Computed values

δ-TiN
functional: r2SCAN+D4
remark: without LO-TO splitting
highest-frequency Γ mode without LO–TO splitting: 530 cm-1

BaSn2S5 (space group Pccn), lattice parameters and atomic positions from r2SCAN+rVV10
functional: G₀W₀@r2SCAN, plus r2SCAN's shift by spin-orbit coupling
calculated minimum direct band gap: 2.84 eV

hexagonal close-packed Re
functional: HSE06 hybrid DFT
θ_Debye: 410 K
measured: Debye temperature = 429 K (0 K)

rhombohedral Bi2Te3
functional: vdW-DF2
shear modulus (isotropic average): 12.4 GPa
polycrystalline Young's modulus E: 31.1 GPa
effective isotropic Poisson ratio: 0.254
elastic stiffness constant C11: 51.8 GPa
elastic stiffness constant C12: 14.3 GPa
elastic stiffness constant C13: 12.9 GPa
measured: shear modulus = 18 GPa (polycrystal, 300 K, resonant ultrasound), Young's modulus = 32.4 GPa (single crystal, bulk, nanoindentation), C11 = 68.47 GPa (single crystal, 300 K), C12 = 21.8 GPa (280 K, ultrasound), C13 = 27.04 GPa (single crystal, 300 K)

Tl2O (space group R-3m)
functional: revPBE+D3
V/N: 23 Å³/atom
measured: volume = 22.51 Å³/atom (diffraction)

orthorhombic LaGaO3 (space group Pnma)
functional: optB88-vdW
a: 5.554 angstrom
unit-cell parameter b: 7.851 angstrom
lattice parameter c: 5.553 angstrom
measured: a = 3.875 Å (perovskite, on the paper's own axes)

CsMnBr3 (space group P63/mmc)
functional: B3LYP
V/N: 37 Å³/atom
measured: volume = 32.76 Å³/atom (diffraction)

GdFe3(BO3)4 (space group R32)
functional: r2SCAN+D4
bulk modulus B0: 183 GPa

layered perovskite Sr2Nb2O7 (space group Cmc2_1)
functional: HSE06+D3
calculated minimum direct band gap: 4.46 eV
measured: band gap = 3.9 eV (layered perovskite)

monoclinic GeP
functional: DFT (PBEsol)
formation energy per atom: 0.0 eV atom⁻¹
measured: formation enthalpy = -21 kJ/mol (298.15 K)

EuSe2 (space group I4/mcm)
functional: B3LYP
formation energy per atom: -1.5 eV atom⁻¹

RbBiGeS4 (space group P21/c)
functional: r2SCAN+D4
V/N: 27 Å³/atom
measured: volume = 27.41 Å³/atom (153 K, diffraction)